- zinc-blende SnGe: CHGNet 0.3.0 (machine-learned potential) volume 30.4 Å³ per atom
- Bi2Cd2S4IBr (Cm): PET-OMAD-S (machine-learned potential) volume 25.2 Å³ per atom
- TlWCs2F6 (Fm-3m): PET-MAD-S 1.6 (machine-learned potential) volume 20.6 Å³ per atom
- D022 Al3Nb, under 6 GPa pressure: DFT-LDA volume 14.7 Å³ per atom
- MoNbS4 (P2/m), under 1 GPa pressure: PBE+D3(BJ) volume 17.1 Å³ per atom
- Na5F3Cl2 (R-3m), at 3 GPa: DFT (r2SCAN) volume 14.7 Å³ per atom
- BaSrHf2O6 (Pmm2), +3% biaxial strain in the (100) plane: DFT (PBE) volume 15.3 Å³ per atom
- BeCd2S2Se (Imm2): DFT (PBE) volume 22.8 Å³ per atom
- SnPb4Se5 (I4/mmm), -1.5% isotropic strain within the (001) plane: PET-OMat-S (machine-learned potential) volume 28.8 Å³ per atom
- MoWP2I2 (Pmc2_1), under 1 GPa pressure: rev-vdW-DF2 volume 21.6 Å³ per atom
- Zn2Mg2TeSe3 (Fmm2): SevenNet-0 (machine-learned potential) volume 26.7 Å³ per atom
- α-Sn (Fd-3m), under 1 GPa pressure: GFN1-xTB (tight binding) volume 33.9 Å³ per atom [lab value: Sn (Fd-3m) at ambient pressure: volume = 34.19 Å³/atom (diffraction)]
- NiPdCoMn (Pmm2), +0.75% isotropic strain within the (100) plane: DFT (PBEsol) volume 12.3 Å³ per atom
- Hf2TiN3 (P-3m1): DFT (PBE) volume 11.0 Å³ per atom
- Al2Ga4N3As3 (P3m1): DFT (PBEsol) volume 16.4 Å³ per atom
- Sr2TiRuO6 (P4/mmm): DFT (r2SCAN) volume 12.0 Å³ per atom
- stannite SnFeCu2S4: DFT (r2SCAN) volume 19.8 Å³ per atom [lab value: volume = 19.91 Å³/atom (diffraction)]
- TiHfN2 (P4/mmm), -1.5% isotropic strain within the (001) plane: DFT (PBEsol) volume 10.2 Å³ per atom
- Co2IrTi (P4/mmm), +1% isotropic strain within the (110) plane: MACE-MPA-0 (machine-learned potential) volume 12.9 Å³ per atom
- Ni2OS (P-6m2), under 10 GPa pressure: AM05 volume 10.0 Å³ per atom
- AlSc3N4 (R-3m), -1% strain applied along the [11-20] axis: PET-OMAD-S (machine-learned potential) volume 10.4 Å³ per atom
- BaPbO3 (Imma), -0.5% uniaxial strain along [100]: DFT (PBEsol) volume 15.6 Å³ per atom [lab value: unstrained BaPbO3 (Imma): volume = 15.44 Å³/atom (diffraction)]
- Cu2SiO4 (I-42m): PBEsol+U (remark: not the ground state) volume 11.3 Å³ per atom
- AlN (F-43m): DFT (PBE) volume 10.6 Å³ per atom [lab value: AlN (P63mc): volume = 10.43 Å³/atom (diffraction)]